Calculated properties

According to DFT (r2SCAN), AlP [P4₂/mnm, no. 136] has a volume of 21.4 Å³/atom.

According to hybrid DFT (HSE06), CaPtPb₂O₆ [Cmmm, no. 65] (under uniaxial strain of +3% in the [100] direction) has a volume of 14.0 Å³/atom.

According to DFT (r2SCAN), Ga2NP [P3m1] (+2.4% biaxial strain in the (10-10) plane) has a volume of 16.1 Å³/atom.

According to PET-OMat-S (machine-learned potential), ScIr₂AuB₂ [Cmmm, no. 65] has a volume of 13.8 Å³/atom.

According to r2SCAN-L, delafossite CuAlO2 [R-3m] (+1% biaxial strain in the (10-10) plane) has a volume of 10.1 Å³/atom. When unstrained CuAlO2 (R-3m) is measured, the volume is 10.04 Å³/atom (diffraction).

At the BLYP level, WRh₇ [Fm-3m, no. 225] shows a volume of 15.0 Å³/atom.

At the PET-OMAD-S (machine-learned potential) level, Hf₄RhIn [P4/mmm, no. 123] shows a volume of 20.0 Å³/atom.

According to PBEsol+D3, PH₂F₃ [Cmcm, no. 63] (at a pressure of 2 GPa) has a volume of 9.5 Å³/atom.

According to DFT (PBEsol), CaZrHf₂O₇ [C2, no. 5] (ε_biax = +1% in the (001) plane) has a volume of 15.4 Å³/atom.

According to HISS, MgAuZn₂Se₄ [I-42m, no. 121] has a volume of 24.1 Å³/atom.

At the SCAN+rVV10 level, Sr₂SnO₄ [Cmce, no. 64] (at a pressure of 10 GPa) shows a volume of 13.8 Å³/atom.

At the DFT (PBEsol) level, CoSi [Pnma, no. 62] (under uniaxial strain of +0.5% in the [010] direction) shows a volume of 11.3 Å³/atom.

According to r2SCAN+rVV10, InS [Fmm2, no. 42] has a volume of 26.7 Å³/atom. In experiments on InS (Pnnm), the volume is 23.29 Å³/atom (diffraction).

According to hybrid DFT (HSE06), AlB₂P₃ [P3m1, no. 156] (under uniaxial strain of +0.75% in the [0001] direction) has a volume of 14.4 Å³/atom.

At the PET-OMat-S (machine-learned potential) level, Cd₅S₄Se [R3m, no. 160] (at a pressure of 2 GPa) shows a volume of 25.9 Å³/atom.

According to PET-OMAD-S (machine-learned potential), RbAlPH [P63mc] (-3% biaxial strain in the (0001) plane) has a volume of 20.5 Å³/atom.

At the MACE-MPA-0+D3(BJ) (machine-learned potential) level, Ga₂TeS [P6₃mc, no. 186] shows a volume of 25.9 Å³/atom.

At the r2SCAN-L level, Ti3Ga [Pm-3m] shows a volume of 16.1 Å³/atom. As measured, Ti3Ga (P63/mmc) has a volume of 16.54 Å³/atom (diffraction).

According to hybrid DFT (HSE06), CuGePO [R3m, no. 160] has a volume of 16.0 Å³/atom.

At the DFT (PBEsol) level, RbHS [Cmcm, no. 63] (at a pressure of 1.5 GPa) shows a volume of 22.5 Å³/atom.

According to DFT (r2SCAN), GaAl2P3 [Immm] has a volume of 16.4 Å³/atom.

At the DFT (r2SCAN) level, ZrNiCuAl [F-43m, no. 216] shows a volume of 14.5 Å³/atom.

At the DFT (PBEsol) level, RbNa₂Sc₃Se₆ [Cm, no. 8] shows a volume of 24.4 Å³/atom.

At the MACE-MPA-0 (machine-learned potential) level, InB₃P₄ [P-4m2, no. 115] shows a volume of 14.4 Å³/atom.

According to DFT (PBEsol), Cs₂PoI₆ [I4/m, no. 87] has a volume of 44.7 Å³/atom. Measurements on Cs2PoI6 (Fm-3m) find a volume of 45.52 Å³/atom (diffraction).

At the MACE-MPA-0 (machine-learned potential) level, CaLa2Ga3 [P4/mmm] shows a volume of 26.0 Å³/atom.

At the hybrid DFT (HSE06) level, GaSbO₄ [P2/c, no. 13] shows a volume of 10.5 Å³/atom.

At the DFT (r2SCAN) level, tetragonal HfO₂ shows a volume of 10.9 Å³/atom. As measured, HfO2 (P21/c) has a volume of 11.53 Å³/atom (diffraction).

According to SCAN+rVV10, Rb₄OBrI [I4mm, no. 107] has a volume of 37.3 Å³/atom.

According to rev-vdW-DF2, NbTiSi [P-62m, no. 189] has a volume of 15.9 Å³/atom.

At the hybrid DFT (HSE06) level, Ba₂Rh₂Si₃Ge₃ [C2, no. 5] (under uniaxial strain of -1.5% in the [001] direction) shows a volume of 19.9 Å³/atom.

At the r2SCAN+D4 level, Be2CdZn2Te5 [I-4m2] shows a volume of 27.0 Å³/atom.